Simulation summary

* WSSe (P-3m1, #164), +2% uniaxial strain along [11-20]: GFN1-xTB (tight binding) (remark: doubtful) conduction-band effective mass 0.78 m0
* WNiSr2S6 (Fm-3m, #225): vdW-DF2 computed energy band gap 0.00 eV
* HfTeSe (P3m1, #156): optB88-vdW average volume per atom 28.7 Å^3/atom
* In4CuAu3 (P2/m, #10): PET-MAD-S 1.6 (machine-learned potential) (remark: doubtful: it relaxed to a cell whose proportions differ from the given one's by over 8%) bulk modulus 66 GPa
* RuHfSr2O6 (P4/mmm, #123): r2SCAN+rVV10 density of electronic states g(E) within roughly 0.2 eV on either side of the Fermi level 0.164 states/eV per atom, spin polarization near EF -99.96 %, largest atomic spin magnetic moment 1.464 μB
* B2NSb (P-6m2): LDA E_f 1.51 eV/atom
* Ru (Fm-3m): PBE density of electronic states g(E) within roughly 0.2 eV on either side of the Fermi level 1.114 states/eV per atom, Fermi velocity averaged over the Fermi surface 6.648 10⁵ m/s, G_VRH 183.1 GPa, Hill-averaged Young's modulus 458.0 GPa, C11 468.0 GPa, C12 225.3 GPa [expt.: Ru (hcp, P63/mmc): shear modulus = 170 GPa (298 K, annealed), Young's modulus = 432 GPa]
* CuAuK2O4 (Amm2, #38): PBEsol E_f -0.93 eV/atom
* GdMn6GaGe5 (P6mm): PBE+U E_f -0.27 eV/atom
* disilver carbonate (Ag2CO3) (C2/m, #12): HSE06@PBE computed energy band gap 1.91 eV [expt.: Ag2CO3 (monoclinic, P21/m): band gap = 2.5 eV]
* aluminium orthophosphate (AlPO4) (I-4, #82): MACE-MPA-0 (machine-learned potential) average volume per atom 16.4 Å^3/atom [expt.: AlPO4 (P3121): volume = 12.89 Å³/atom (diffraction)]
* PbMn (Pm-3m, #221): PBEsol mass per unit volume 10.53 g/cm3, average nearest-neighbour interatomic distance 2.994 angstrom, lattice parameter a 3.457 angstrom, average of the 8 shortest interatomic distances from the Mn site 2.994 angstrom
* KNbO3 (Pm-3m): PBE total energy with respect to the Amm2 structure 14.18 meV per atom
* ordered Ge0.75Si0.25 (P3m1, #156), +1.8% shear strain between [1-100] and [0001]: PBE energy relative to the unstrained structure 0.908 meV per atom, τ 0.708 GPa
* La2Sb (I4/mmm), on the lattice of Ca2Sb: PBEsol density of electronic states g(E) within roughly 0.2 eV on either side of the Fermi level 1.363 states/eV per atom
* orthorhombic zinc germanium dinitride (Pna2_1, #33), +4.5% biaxial strain in the (001) plane, other dimensions held: PBEsol reciprocal of the direction-averaged inverse hole effective mass 0.333 m0, energy relative to the unstrained structure 55.48 meV per atom, half-trace of the in-plane stress tensor (compression negative) 16.14 GPa
* TiBe12 (I4/mmm, #139): PBE average volume per atom 8.7 Å^3/atom
* ordered Cd0.25Mg0.75O (P-4m2, #115): PBE mass per unit volume 3.893 g/cm3, average nearest-neighbour interatomic distance 2.025 angstrom, lattice parameter a 3.344 angstrom, length of lattice vector c 9.512 angstrom, average of the 4 shortest interatomic distances from the Mg site 2.001 angstrom
* VRhBa2O6 (Fm-3m, #225): PBE+U lattice parameter a 7.996 angstrom
* beta′-ZnAu: PBE average volume per atom 16.2 Å^3/atom [expt.: volume = 15.48 Å³/atom (diffraction)]
* AuCuIn8 (C222): rSCAN (remark: doubtful: it includes the strain energy of another functional's geometry) E_f -0.07 eV/atom
* AgMg2GaSe4 (Pmn21): LDA computed minimum direct energy gap 1.414 eV
* InSc2AlN4 (P-4m2), +0.75% biaxial strain in the (001) plane: PBEsol computed energy band gap 1.72 eV
* YGaN2 (P3m1): rSCAN (remark: doubtful) reciprocal of the direction-averaged inverse hole effective mass 1.631 m0
* Al2YLaO6 (Fm-3m, #225): rSCAN reciprocal of the direction-averaged inverse hole effective mass 0.814 m0
* SnGe3 (P-3m1): PBE computed energy band gap 0.00 eV
* CoFe (P-6m2, #187), on the lattice of FePd: PW91 density of electronic states g(E) within roughly 0.2 eV on either side of the Fermi level 1.956 states/eV per atom, Fermi velocity averaged over the Fermi surface 1.781 10⁵ m/s, spin polarization near EF -83.74 %, largest atomic spin magnetic moment 2.870 μB [expt.: unstrained Fe0.5Co0.5 (alloy): ordered moment = 2.9 μB (for Fe, neutron diffraction)]
* platinum monogermanide (PtGe) (P6_3mc, #186): vdW-DF-cx density of electronic states g(E) within roughly 0.2 eV on either side of the Fermi level 0.424 states/eV per atom, Fermi velocity averaged over the Fermi surface 3.872 10⁵ m/s, total energy with respect to the Pnma structure 289.4 meV per atom
* ordered AlAs0.75Sb0.25 (Pmm2, #25), -1.6% biaxial strain in the (100) plane: PBEsol energy relative to the unstrained structure 5.387 meV per atom, half-trace of the in-plane stress tensor (compression negative) -2.218 GPa
* NaSbBr4, two-dimensional crystal: LDA conduction-band effective mass 0.44 m0
* h-BN (P63/mmc): vdW-DF conduction-band effective mass 0.54 m0
* Hf3ZrN2 (Amm2), -3% biaxial strain in the (001) plane: PET-OMAD-S (machine-learned potential) average volume per atom 14.7 Å^3/atom